DFT results

Within DFT (r2SCAN), the (201) surface of Nb2Ta2AlLiO12 [C2/m] is found to have a ΔE_ads of undissociated H2 at the r²SCAN level of -0.13 eV. Within DFT (r2SCAN), HfSc2O5 [P-1] is found to have a mass per unit volume of 5.88 g/cc and an E_coh per atom of 7.37 eV atom⁻¹. Within DFT (r2SCAN), AlMg2LiO4 [Cmmm] is found to have a B_0 of 164 GPa. Within r2SCANh, Mn5MgO6 [P21] is found to have a calculated band gap E_g of 1.85 eV. Within DFT (r2SCAN), a dilute solid solution of copper in Zr16Si4C5N15 [P3m1] is found to have a solution energy of Cu of 0.29 eV, an enthalpy of solution of Cu at saturation of 0.48 eV, a Cu solute misfit volume ΔV of 0.2 Å³ and a solution enthalpy difference (at saturation minus from the element) of 0.19 eV. NiAs-type MgTe (no spin) was studied in r2SCAN+rVV10, where its average volume per atom equals 26.0 Å3/atom. In the lab, MgTe (P63mc) shows a volume of 33.00 Å³/atom (diffraction). Within a hydrogen-like model (on r2SCAN+rVV10's band mass), Te on As's site in CuAu-ordered InAlAs2 [P-4m2] (remark: a hydrogen-like estimate) is found to have a distance of the deepest charge transition level from the closer band edge, calculated with HSE06 of 0.01 eV and an ionisation energy of the Te donor (E_CBM − E_D) from HSE06 of 0.01 eV. Within DFT-PBEsol, Be2Cu3MnHf3 [P-62m] is found to have a mass per unit volume of 10.51 g/cc, an energy relative to the most stable decomposition products of 171 meV/atom and a density of states at the Fermi level of 0.91 per eV per atom. Nb2Hf3Sb3 [C2/m] was studied in DFT (r2SCAN), where its elongation ratio of the Wulff shape equals 1.08, its ECS flatness equals 1.28, its area-averaged γ of the equilibrium crystal shape (ECS) equals 1.09 J m⁻², its 5 nm particle formation energy equals -0.235 eV atom⁻¹ and its sphericity of the equilibrium crystal shape equals 0.93. Within DFT (r2SCAN), the (001) surface of Hf4BaN6 [P2/m] is found to have a surface energy σ of 0.59 J m⁻². Cu2O3 [R-3c] was studied in r2SCAN+U, where its B_0 equals 204 GPa. The (0001) surface of Ni9Sn4Te8 [P63/mmc] was studied in the study of adsorption in HSE06+D4 (starting from r2SCAN's structures), where its E_ads of COOH (HSE06+D4) equals -1.00 eV, its E_ads of HCOO (HSE06+D4) equals -1.20 eV and its ΔE_ad(COOH) − ΔE_ad(HCOO) from D4-corrected HSE06 equals 0.20 eV. InFeLa2O6 [P21/c] was studied in hybrid DFT (HSE06), where its magnetic moment per atom equals 0.00 Bohr magnetons per atom. Within r2SCAN+rVV10, the (012) surface of CrICl [Pmmn] is found to have a surface energy σ of 0.14 J m⁻². Within hybrid DFT (HSE06), W2MgCaO8 [C2/m] is found to have a calculated band gap E_g of 5.95 eV. VTaRh2O8 [Imm2] was studied in r2SCAN+rVV10, where its magnetic moment per atom equals 0.00 Bohr magnetons per atom.